Crystal  Symmetry  System  Method  Result  observed
antifluorite K₂Te  -  Te-site Sb (Sb_Te), site fraction 1/8  DFT (r2SCAN)  lattice constant a 8.211 Å; mean distance from the doped site to its 8 nearest neighbours 3.597 Å; change in volume per atom 0.919 %  -
berndtite (SnS₂)  P3̄m1, trigonal  +1% biaxial strain in the (0001) plane  PBE+D3(BJ)  lattice constant a 3.707 Å; lattice constant c 5.741 Å  unstrained SnS2 (hexagonal, P-3m1): a = 3.648, c = 5.899 Å
HfTa2C3  I4/mmm  O substituting for C (next to 4 Hf and 2 Ta), 1 in 15  DFT (PBEsol)  lattice constant a 3.172 Å; lattice constant c 13.51 Å; mean distance from the doped site to its 6 nearest neighbours 2.324 Å; change in volume per atom 0.183 %  -
Hf₄NiP  P4/mcc, tetragonal  -  DFT (PBEsol)  lattice constant a 6.340 Å; lattice constant c 5.207 Å; density 12.75 g/cm³; mean distance to the nearest neighbour 2.667 Å; shortest distance between two atoms 2.604 Å  -
NaLuO₂  I4₁/amd, tetragonal  -  DFT (PBE)  lattice constant a 4.532 Å; lattice constant c 10.05 Å; density 7.399 g/cm³; mean distance to the nearest neighbour 2.237 Å; shortest distance between two atoms 2.222 Å  -
BAl₃P₂As₂  P3m1, trigonal  B-site Pb (Pb_B), site fraction 1/4  DFT (r2SCAN)  lattice constant a 3.873 Å; lattice constant c 12.61 Å; mean distance from the doped site to its nearest neighbour 2.593 Å; change in volume per atom 5.229 %  -
CaMg₂Bi₂  P3̄m1, trigonal  -  DFT (PBEsol)  lattice constant a 4.735 Å; lattice constant c 7.592 Å  a = 4.73, c = 7.68 Å (Al2CaSi2 type, X-ray diffraction)
CdHg4Se4Te  Imm2  Sb substituting for Hg (site 4 of 4), 1 in 12  DFT (PBE)  lattice constant a 4.515 Å; lattice constant b 4.536 Å; lattice constant c 31.63 Å; mean distance from the doped site to its 4 nearest neighbours 2.814 Å; change in volume per atom 2.199 %  -
Fe₉Co₇  Pm3̄m, cubic  Fe-site Mn (Mn_Fe) (next to 8 Fe), site fraction 1/18  DFT (PBEsol)  lattice constant a 5.603 Å; mean distance from the doped site to its 8 nearest neighbours 2.432 Å; change in volume per atom 0.176 %  -
calcite-type CdCO₃  -  -  DFT (PBEsol)  lattice constant a 4.960 Å; lattice constant c 16.18 Å; density 4.984 g/cm³; mean distance to the nearest neighbour 1.495 Å; mean distance from Cd to its 6 nearest neighbours 2.296 Å  a = 4.93, c = 16.27 Å (G0_2 (calcite type)), density = 5.026 g/cm³ (hexagonal)
Li₂TaNbO₆  R3, rhombohedral  Li-site Ni (Ni_Li) (site 1 of 2), site fraction 1/8  DFT (r2SCAN)  lattice constant a 5.137 Å; lattice constant c 13.89 Å; mean distance from the doped site to its 6 nearest neighbours 2.097 Å; change in volume per atom 0.501 %  -
WMo₃S₄Se₄  P3m1, trigonal  -  PBE+D3(BJ)  lattice constant a 3.213 Å; lattice constant c 24.82 Å  -
MoCoAl₂  P4/mmm, tetragonal  Mo-site Fe (Fe_Mo), site fraction 1/8  DFT (PBE)  lattice constant a 2.804 Å; lattice constant c 6.790 Å; mean distance from the doped site to its 12 nearest neighbours 2.747 Å; change in volume per atom -0.879 %  -
NbWTe₄  Cm, monoclinic  Te-site P (P_Te) (site 2 of 4), site fraction 1/24  PBE+D3(BJ)  lattice constant a 13.48 Å; lattice constant b 3.573 Å; lattice constant c 6.176 Å; mean distance from the doped site to its 3 nearest neighbours 2.433 Å; change in volume per atom -0.928 %  -
rock-salt AlAs  Fm-3m  Zn substituting for Al, 12.5% Zn  DFT (PBEsol)  lattice constant a 5.250 Å; mean distance from the doped site to its 6 nearest neighbours 2.632 Å; change in volume per atom -0.143 %  -
ScGa₂AlN₄  P4̄2m, tetragonal  -  DFT (PBEsol)  lattice constant a 4.579 Å; lattice constant c 4.516 Å  -
Ta₂O₅  Cm, monoclinic  -  DFT (r2SCAN)  lattice constant a 12.67 Å; lattice constant b 7.004 Å; lattice constant c 7.167 Å  -
BaMoS₃  P6₃/mmc, hexagonal  -  DFT (PBEsol)  lattice constant a 6.629 Å; lattice constant c 5.753 Å; density 4.997 g/cm³; mean distance to the nearest neighbour 2.600 Å; shortest distance between two atoms 2.421 Å  -
FeCo₂Ni₂  I4/mmm, tetragonal  -  DFT (PBE)  lattice constant a 2.482 Å; lattice constant c 17.97 Å; density 8.737 g/cm³; mean distance to the nearest neighbour 2.471 Å; shortest distance between two atoms 2.469 Å  -
NaAuPb  Fmmm, orthorhombic  -  DFT (PBEsol)  lattice constant a 5.606 Å; lattice constant b 9.828 Å; lattice constant c 10.48 Å; density 9.832 g/cm³; mean distance to the nearest neighbour 2.960 Å; mean distance from Au to its 10 nearest neighbours 2.991 Å  -
hexagonal InGaO₃  P6₃/mmc, hexagonal  -  DFT (PBEsol)  lattice constant a 3.327 Å; lattice constant c 12.04 Å; density 6.688 g/cm³; mean distance to the nearest neighbour 1.990 Å; shortest distance between two atoms 1.921 Å  a = 3.31, c = 12.039 Å (diffraction)
In₅GaP₂As₄  P1, triclinic  In-site Al (Al_In) (site 1 of 5), site fraction 1/10  DFT (PBE)  lattice constant a 4.226 Å; lattice constant b 7.372 Å; lattice constant c 11.23 Å; mean distance from the doped site to its 4 nearest neighbours 2.469 Å; change in volume per atom -2.038 %  -
HgZnGa4S8  P1  -  DFT (PBE)  lattice constant a 5.264 Å; lattice constant b 6.751 Å; lattice constant c 10.06 Å  -
cubic BaSnO₃  Pm3̄m, cubic  Ba-site Li (Li_Ba), site fraction 1/8  DFT (PBEsol)  lattice constant a 4.129 Å; mean distance from the doped site to its 12 nearest neighbours 2.873 Å; change in volume per atom -0.452 %  -
laffittite (AgHgAsS₃)  -  Hg-site Li (Li_Hg), 16.7% Li doping  DFT (r2SCAN)  lattice constant a 6.646 Å; lattice constant b 11.36 Å; lattice constant c 7.831 Å; mean distance from the doped site to its 4 nearest neighbours 2.522 Å; change in volume per atom -1.986 %  -
ordered Hf₀.₅Ti₀.₅O₂  P4̄2₁m, tetragonal  -  DFT (PBEsol)  lattice constant a 4.710 Å; lattice constant c 6.163 Å  -
Mo₃InSe₃  P6₃/m, hexagonal  Se-site Cl (Cl_Se), 16.7% Cl doping  DFT (r2SCAN)  lattice constant a 9.030 Å; lattice constant c 4.487 Å; mean distance from the doped site to its 4 nearest neighbours 2.650 Å; change in volume per atom -0.089 %  -
VCo2Sn  Fm-3m  Ta substituting for V, 1 in 8  DFT (PBE)  lattice constant a 6.039 Å; mean distance from the doped site to its 8 nearest neighbours 2.610 Å; change in volume per atom 1.144 %  -
LaRu₃Si₂  P6/mmm, hexagonal  Si-site Ga (Ga_Si), 8.33% Ga doping  DFT (PBE)  lattice constant a 5.718 Å; lattice constant c 3.584 Å; mean distance from the doped site to its 6 nearest neighbours 2.563 Å; change in volume per atom 0.291 %  -
Al₂InN₃  Cmc2₁, orthorhombic  N-site S (S_N) (3-fold site), site fraction 1/18  DFT (PBE)  lattice constant a 9.935 Å; lattice constant b 5.735 Å; lattice constant c 5.340 Å; mean distance from the doped site to its 3 nearest neighbours 2.274 Å; change in volume per atom 4.216 %  -
BAlP₂  P4̄m2, tetragonal  Al-site Hg (Hg_Al), site fraction 1/8  DFT (PBEsol)  lattice constant a 3.446 Å; lattice constant c 5.308 Å; mean distance from the doped site to its 4 nearest neighbours 2.444 Å; change in volume per atom 0.468 %  -
GaAl₂Sb₂As  P3m1, trigonal  Sb-site Se (Se_Sb) (next to 1 Al and 3 Ga), site fraction 1/8  DFT (PBE)  lattice constant a 4.292 Å; lattice constant c 10.43 Å; mean distance from the doped site to its 4 nearest neighbours 2.630 Å; change in volume per atom -0.423 %  -